formula  symmetry  method  bulk elastic modulus [GPa]  experimental value
CaMg₂₄Zn₃Ni₄O₃₂  I4/mmm, #139  r2SCAN+U  170  -
HfPd₅  Cmmm, #65  r2SCAN+rVV10  195  -
CsZnP  P4/nmm, #129  r2SCAN  20  -
Ca2MgTeO6  C2/m  r2SCAN  139  -
Ca₃LaCr₂Ti₂O₁₂  P1, #1  r2SCAN+U  190  -
MnRuP  P-62m  r2SCAN  195  bulk modulus 158 GPa (hexagonal Fe2P-type, powder, 300 K, high-pressure synchrotron XRD)
zinc aluminum selenide (ZnAl₂Se₄)  I4̄, #82  r2SCAN  45  bulk modulus 43.7 GPa (defect chalcopyrite, second-order Birch-Murnaghan fit, high-pressure X-ray diffraction)
Mg₂Ru₅B₄  Pbam, #55  r2SCAN  247  -
HgBiAs  P3m1  r2SCAN+rVV10  30  -
ThPtSi  I4₁md, #109  r2SCAN  148  -
Pt₂Au₃  R3̄m, #166  r2SCAN  199  -
Ti₄NbIn₃  I4/mmm, #139  r2SCAN  117  -